compound	space group	system	expt.	functional	remark	result
LiCl (11-20) surface	P63mc	5.9 Å film	-	r2SCAN+D4	-	E_vac − E_CBM 1.19 eV
PtS2 (110) surface	Pa-3	10.3 Å film	-	DFT-PBEsol	-	E_surf 0.40 J m-2
CdSnS2	R3m	-	-	revTPSS	-	average electron effective mass 0.42 m0
TaMoN2	P-3m1	-	-	DFT-PBE	-	average DOS within approximately ±0.2 eV of the Fermi level 0.407 states/eV per atom; shear modulus (VRH average) 213.2 GPa; isotropic Young's modulus in the Voigt–Reuss–Hill (VRH) scheme 527.9 GPa; elastic stiffness c11 543.3 GPa; elastic stiffness c12 223.3 GPa; elastic stiffness c13 185.5 GPa
V5S4	I4/m	Te substituting for S, 1 in 12	-	DFT-r2SCAN	-	unit-cell parameter a 9.005 Å; unit-cell edge length c 3.202 Å; ⟨d_NN⟩ (dopant site, 6-fold coordination) 2.641 Å; relative change in volume per atom 2.778 %
La3Sc2GaTe9	P31m	-	-	PET-MAD-S 1.6 (machine-learned potential)	doubtful: it includes the strain energy of another functional's geometry	E_mix (ref. LaScTe3 and LaGaTe3, both P3m1) -0.324 meV/atom
AlPO4 (001) surface	P21	9.0 Å film	-	DFT-HSE06	-	E_vac − E_CBM 3.70 eV
CuPt-ordered InAs0.5Sb0.5 (11-20) surface	R3m	6.7 Å film	-	DFT-PBEsol	-	ionization energy 4.75 eV
ordered Hf0.5Ti0.5S0.5Se1.5	P3m1	point defect Sb_{Se} (site 3 of 3), 1 in 12	-	PBE+D3(BJ)	-	unit-cell parameter a 3.573 Å; unit-cell edge length c 11.85 Å; ⟨d_NN⟩ (dopant site, 3-fold coordination) 2.810 Å; relative change in volume per atom 0.327 %
CaCl2-type GeO2	-	point defect N_{O}, under -1% of biaxial strain in the (100) plane, 1 in 16	undoped GeO2 (rutile, P42/mnm): band gap 4.68 eV (10 K, optical absorption)	DFT-PBEsol	-	computed maximum gap around the Fermi energy 0.835 eV; computed energy of the lowest unoccupied state relative to the highest occupied state 0.624 eV
m-ZrO2	-	-	band gap 5.5 eV	DFT-HSE06	-	computed maximum gap around the Fermi energy 5.208 eV; computed energy of the lowest unoccupied state relative to the highest occupied state 5.208 eV
TiCoSi (001) surface	Pnma	6.9 Å film	-	MACE-MPA-0 (machine-learned potential)	-	E_surf 2.74 J m-2
rock salt ZnO	-	point defect S_{O}, 1 in 16	undoped ZnO (phase not stated): band gap 3.2 eV (near room temperature)	AM05	-	computed maximum gap around the Fermi energy 0.717 eV; computed energy of the lowest unoccupied state relative to the highest occupied state 0.717 eV
YB12 (001) surface	Fm-3m	3.7 Å film	YB12 (Fm-3m): work function 4.6 eV	DFT-r2SCAN	-	E_vac − E_F 5.98 eV
face-centered cubic Zr (001) surface	-	6.8 Å film	-	DFT-PBE	-	average DOS within approximately ±0.2 eV of the Fermi level 1.952 states/eV per atom
Rb2SnBr2I4	Imm2	-	-	DFT-PBE	-	calculated density 4.031 g cm⁻³; average distance from each atom to its closest neighbor 3.065 Å; unit-cell parameter a 8.257 Å; lattice parameter b 11.74 Å; unit-cell edge length c 8.135 Å; mean Rb–neighbor distance (12 nearest neighbors) 4.117 Å
AsGaSe2Te	Cm	-	-	rev-vdW-DF2	-	average interlayer spacing 9.421 Å
Na2Ag3Cl5	C2/m	-	-	PBE+D3	-	computed lowest direct bandgap 2.084 eV
TiPtSi2 (100) surface	Pmn21	8.0 Å film	-	DFT-PBEsol	-	average distance from each atom to its closest neighbor 2.499 Å; slab thickness between the outermost nuclei 6.249 Å; minimum nearest-neighbour distance 2.455 Å
ordered Si1.5Ge0.5C (100) surface	I-4m2	9.8 Å film	-	DFT-PBEsol	doubtful: the k-mesh, or the interpolation on it, may be too coarse	E_vac − E_F 4.45 eV
HfTi4N5	C2/m	S substituting for N (next to 1 Hf and 5 Ti), 1 in 15	-	LAK	-	average DOS within approximately ±0.4 eV of the Fermi level 0.413 states/eV per atom
monoclinic AgO (001) surface	-	5.4 Å film	-	PBE+D3(BJ)	-	E_vac − E_F 6.01 eV
wurtzite AlAs	P63mc	neutral Al vacancy, 72-atom cell	-	HSEsol	doubtful	total spin moment per cell 3 Bohr magnetons
In2AlAs3 (100) surface	I-4m2	6.3 Å film	-	HSEsol	-	computed band gap 0.90 eV